Compound, Symmetry, Case, Method, Remark, Result, observed
MoNbTe4, -, two-dimensional crystal, r²SCAN, doubtful: it includes the strain energy of another functional's geometry, formation energy per atom -0.38 eV per atom, -
Cu2GaInSe4, I-4, uniaxial [001] strain of +3%, GGA-PBEsol, -, lattice parameter along the a axis 5.609 angstrom; lattice constant c 11.72 angstrom; density 5.653 g/cm^3; mean nearest-neighbour distance 2.434 angstrom; shortest bond length from In to its first coordination sphere 2.611 angstrom; longest In bond length in the first coordination shell 2.611 angstrom, -
hcp Pt, -, under biaxial strain of +3% in the (0001) plane, LAK, -, volume per atom 16.6 Å^3/atom, unstrained Pt (Fm-3m): volume 15.09 Å³/atom (diffraction)
As3Ga5P2, R3m, -, GGA-PBEsol, -, density 4.877 g/cm^3; mean nearest-neighbour distance 2.396 angstrom; lattice parameter along the a axis 3.940 angstrom; lattice constant c 48.27 angstrom; Ga-site bond length averaged over the 4 nearest neighbours 2.413 angstrom, -
Ba2O9SrTi3, Pm, -, GGA-PBEsol, -, formation energy per atom -3.20 eV per atom, -
TaPtSe2Te2, P3m1, -, LDA, -, "near-Fermi-level density of states (DOS, window half-width ≈ 0.2 eV) 0.498 states/eV per atom", -
FeNa2O3, Cmc2_1, -, GGA-PBEsol, -, largest single-site spin moment (m_max) 2.605 μB, -
O8SnTi3, P3m1, -, GGA-PBEsol, -, density 2.130 g/cm^3; mean nearest-neighbour distance 1.808 angstrom; lattice parameter along the a axis 5.992 angstrom; lattice constant c 9.785 angstrom; Ti-site bond length averaged over the 4 nearest neighbours 1.806 angstrom, -
SnMgO2, P4/nmm, -, PBE+D3(BJ), -, density 5.028 g/cm^3; mean nearest-neighbour distance 2.061 angstrom; lattice parameter along the a axis 3.879 angstrom; lattice constant c 7.683 angstrom; Mg-site bond length averaged over the 4 nearest neighbours 1.997 angstrom, -
Ta2Nb4AsP5, Imm2, -, GGA-PBEsol, -, lattice parameter along the a axis 3.327 angstrom; cell length b 3.342 angstrom; lattice constant c 34.06 angstrom; density 8.448 g/cm^3; mean nearest-neighbour distance 2.521 angstrom; shortest bond length from Nb to its first coordination sphere 2.507 angstrom, -
zinc-blende InP, -, "(001) plane strained biaxially by +2.4%, remaining dimensions unchanged", r2SCAN0, -, calculated min. direct gap 1.992 eV, "unstrained InP (cubic (-43m), F-43m): band gap 1.35 eV"
S7Sn4Te, R3m, under biaxial strain of +2% in the (0001) plane, SevenNet-l3i5 (machine-learned potential), -, volume per atom 26.5 Å^3/atom, -
AlO4Ta, P-4m2, -, GGA-PBE, -, density 7.452 g/cm^3; mean nearest-neighbour distance 1.919 angstrom; lattice parameter along the a axis 3.413 angstrom; lattice constant c 5.201 angstrom; Al-site bond length averaged over the 4 nearest neighbours 1.920 angstrom, "AlO4Ta (alumotantite, Pbcn): density 7.47 g/cm³"
O2PbSSn, P4/mmm, -, r²SCAN, -, volume per atom 16.9 Å^3/atom, -
anti-CdCl2-type Cs2O, R-3m, pressurized to 1 GPa, r²SCAN, -, lattice parameter along the a axis 4.146 angstrom; lattice constant c 19.16 angstrom; density 4.922 g/cm^3; mean nearest-neighbour distance 2.832 angstrom; shortest bond length from O to its first coordination sphere 2.832 angstrom; longest O bond length in the first coordination shell 2.832 angstrom, "Cs2O (anti-CdCl2 type, R-3m) at ambient pressure: a = 4.256, c = 18.99 Å (single crystal, single-crystal X-ray diffraction), density 4.6 g/cm³ (powder, directly observed, not X-ray density)"
GeSi3O8, Cmmm, +0.8% biaxial strain in the (001) plane, GGA-PBEsol, -, harmonic average of the effective mass of holes over crystal directions 1.264 m_0; E(ε) − E(0) 1.314 meV per atom; direction-averaged in-plane stress σip (positive for tension) 3.651 GPa, -
Bh-ordered CoPt, -, -, LDA, -, "near-Fermi-level density of states (DOS, window half-width ≈ 0.2 eV) 0.984 states/eV per atom; average electron speed at the Fermi level 3.734 10⁵ m/s; spin polarization near EF -62.55 %; largest single-site spin moment (m_max) 1.916 μB", "CoPt (P4/mmm): ordered moment 1.7 μB (for Co, on a powder)"
HfS2, -, "two-dimensional crystal, biaxial in-plane strain ε = +2.25%", HSE06, -, E_vac − E_VBM 7.08 eV, -
GeO10Zr4, I4/mmm, pressurized to 8 GPa, PET-OMAD-S (machine-learned potential), -, volume per atom 10.2 Å^3/atom, -
TiMoN2F4, Amm2, -, PET-MAD-S 1.6+D3(BJ) (machine-learned potential), -, volume per atom 14.5 Å^3/atom, -
Ga3Li, Pm-3m, -, LDA, -, wavenumber of the lowest-lying optical phonon at the Brillouin zone centre (negative if imaginary) 94.31 cm⁻¹, -
Cl2IK3, P-6m2, pressurized to 4 GPa, WC, -, harmonic average of the effective mass of holes over crystal directions 0.772 m_0, -
AlN4Sc3, R-3m, -, rVV10, doubtful: it includes the strain energy of another functional's geometry, formation energy per atom -1.78 eV per atom, -
SnWO5, Cc, -3% uniaxial strain along [010], GGA-PBEsol, doubtful, conduction-band effective mass 1.38 m_0, -